DFT results

PBE gives monoclinic Pr<sub>2</sub>Mn<sub>2</sub>OsB<sub>5</sub> (#5) a volume of 13.5 Å³ per atom.
PBEsol predicts that tetragonal InNi<sub>3</sub> (#139) has a volume of 12.5 Å³ per atom.
r2SCAN predicts that ScAlO3 (R3c) has a volume of 9.8 Å³ per atom. Experiment gives ScAlO3 (Pnma) a volume of 9.30 Å³/atom (283 K, diffraction).
PBEsol gives orthorhombic TiV<sub>2</sub>NbO<sub>8</sub> (#65) a volume of 10.4 Å³ per atom.
r2SCAN predicts that cubic Al<sub>3</sub>BN<sub>4</sub> (#215) has a volume of 9.3 Å³ per atom.
PET-OMat-S (machine-learned potential) predicts that tetragonal ordered Mo<sub>0.5</sub>W<sub>0.5</sub>O<sub>3</sub> (#99) (under uniaxial strain of -1.2% in the [110] direction) has a volume of 14.2 Å³ per atom.
PET-OMAD-S (machine-learned potential) predicts that trigonal In<sub>2</sub>BAsBi<sub>2</sub> (#156) (at 2 GPa) has a volume of 27.1 Å³ per atom.
PBE gives tetragonal Fe<sub>2</sub>Co<sub>2</sub>PtNi (#99) (+2.4% (001) biaxial strain) a volume of 12.3 Å³ per atom.
LDA gives MgZnO2 (P-4m2) a volume of 11.6 Å³ per atom.
r2SCAN predicts that Li2O (Fm-3m) (-1.6% biaxial strain in the (111) plane) has a volume of 8.0 Å³ per atom. In experiments on unstrained Li2O (Fm-3m), the volume is 8.18 Å³/atom (diffraction).
PBEsol predicts that B2 MgSc (under uniaxial strain of +1% in the [110] direction) has a volume of 22.7 Å³ per atom.
MEAM (force field) gives Fe (Fm-3m) a volume of 11.8 Å³ per atom. Measurements on Fe (Im-3m) find a volume of 11.77 Å³/atom (300 K, diffraction).
SevenNet-l3i5 (machine-learned potential) gives rhombohedral Au<sub>4</sub>InAg (#146) (+1% (0001) biaxial strain) a volume of 18.8 Å³ per atom.
PBE predicts that rock salt ScN has a volume of 11.5 Å³ per atom. Measurements on it find a volume of 11.46 Å³/atom (diffraction).
PET-OMat-S (machine-learned potential) gives monoclinic Ag<sub>5</sub>CuSn<sub>2</sub> (#6) (under uniaxial strain of +1% in the [100] direction) a volume of 18.7 Å³ per atom.
MACE-MPA-0 (machine-learned potential) predicts that triclinic ordered Hf<sub>0.25</sub>Ti<sub>0.25</sub>Zr<sub>0.5</sub>O<sub>2</sub> (#2) (-1.5% (001) biaxial strain) has a volume of 12.3 Å³ per atom.
PET-OMat-S (machine-learned potential) predicts that tetragonal MnCo<sub>2</sub>Pd (#99) has a volume of 12.8 Å³ per atom.
r2SCAN+D3(BJ)-ATM gives trigonal ordered W<sub>0.5</sub>Mo<sub>0.5</sub>S<sub>1.5</sub>Se<sub>0.5</sub> (#156) a volume of 18.8 Å³ per atom.
PET-OMat-S (machine-learned potential) predicts that Ni6GaBi (Pmm2) (+3% biaxial strain in the (010) plane) has a volume of 13.0 Å³ per atom.
LDA predicts that orthorhombic CuInAsCl (#24) (+2% (100) biaxial strain) has a volume of 23.7 Å³ per atom.
CHGNet 0.3.0+D3(BJ) (machine-learned potential) gives ZrSi3O8 (C2) a volume of 16.7 Å³ per atom.
SevenNet-l3i5 (machine-learned potential) gives tetragonal SrFeNO<sub>2</sub> (#123) (at 7.5 GPa) a volume of 11.3 Å³ per atom.
PBEsol predicts that hexagonal CaCdSn (#189) has a volume of 25.4 Å³ per atom.
PBE predicts that cubic BaNbO<sub>3</sub> (under uniaxial strain of -0.75% in the [110] direction) has a volume of 14.0 Å³ per atom. Experiment gives unstrained BaNbO3 (Pm-3m) a volume of 13.18 Å³/atom (diffraction).
LDA gives WMoP2I2 (P-6m2) a volume of 19.6 Å³ per atom.
PBE gives monoclinic TiW<sub>4</sub> (#12) (under uniaxial strain of -0.75% in the [010] direction) a volume of 16.0 Å³ per atom.
GFN1-xTB (tight binding) predicts that tetragonal ordered GaP<sub>0.25</sub>As<sub>0.75</sub> (#121) (-4.5% (001) biaxial strain) has a volume of 22.4 Å³ per atom.
PET-OMat-S (machine-learned potential) predicts that TiO<sub>2</sub>-B (under uniaxial strain of -3% in the [010] direction) has a volume of 12.1 Å³ per atom. Experiment gives unstrained TiO2 (P42/mnm) a volume of 10.41 Å³/atom (diffraction).
PBEsol predicts that HfZr2N3 (P-3m1) (+2.4% uniaxial strain along [11-20]) has a volume of 11.8 Å³ per atom.
PBE predicts that Zn3Sn (I4/mmm) has a volume of 18.7 Å³ per atom.
PBE predicts that hexagonal VCo<sub>6</sub>Sn<sub>2</sub>Ge<sub>4</sub> (#191) has a volume of 14.0 Å³ per atom.
PBE predicts that B20 OsSi has a volume of 13.7 Å³ per atom. Experimentally, it has a volume of 13.22 Å³/atom (diffraction).